Calculated properties

Task: estimate the DFT (PBEsol) result for ZnTe.
Answer: average volume per atom 27.9 Å^3/atom
Measurements on it find a volume of 28.22 Å³/atom (diffraction).

Q: What does r²SCAN+D3(BJ) give for Al3InAs2Sb2 in Fmm2?
A: The hole conductivity effective mass (directional harmonic mean) is 0.184 m₀.

Q: What does optB86b-vdW give for the (100) surface of CoPtGeSi in Pmn21 (5.2 Å film)?
A: The DOS within ~0.2 eV of EF is 0.624 states/eV per atom.

Task: estimate the MACE-MPA-0 (machine-learned potential) result for beta-NaFeO2-type MgSiN2.
Answer: average volume per atom 10.9 Å^3/atom

Task: estimate the DFT (r2SCAN) result for Ti2NbCN2 in Imm2.
Answer: average volume per atom 10.2 Å^3/atom

Task: estimate the HSE06+D3(BJ) result for Al2Se3 in R3.
Answer: computed maximum bandgap in the neighbourhood of the Fermi energy 1.984 eV and computed occupied-unoccupied gap 1.984 eV
Measurements on Al2Se3 (α) find a band gap of 3.1 eV.

Task: estimate the DFT (PBE) result for Ge.
Answer: DOS within ~0.4 eV of EF 0.032 states/eV per atom

Q: What does PET-OMat-S (machine-learned potential) give for a (1 1 0) slab of cubic Heusler Mn3Ga (4.0-Å-thick slab) (remark: not the ground state)?
A: The specific surface energy is 1.67 J m-2.

Task: estimate the r²SCAN+D3(BJ) result for a 2D form of BiSbTe3 in R3m, #160 (3 layers thick) (remark: doubtful).
Answer: ionisation energy 4.71 eV

Task: estimate the DFT (PBEsol) result for MnP-type NiGe.
Answer: average volume per atom 13.1 Å^3/atom
In the lab, it shows a volume of 13.40 Å³/atom (diffraction).

Task: estimate the DFT (PBE) result for a (11-20) slab of ordered AgGa0.5Al0.5O2 in P-3m1, #164 (7.4-Å-thick slab).
Answer: specific surface energy 0.95 J m-2

Q: What does SevenNet-0 (machine-learned potential) give for H(F) in LiF (1-in-27 replacement)?
A: The energy of substitution is 4.89 eV.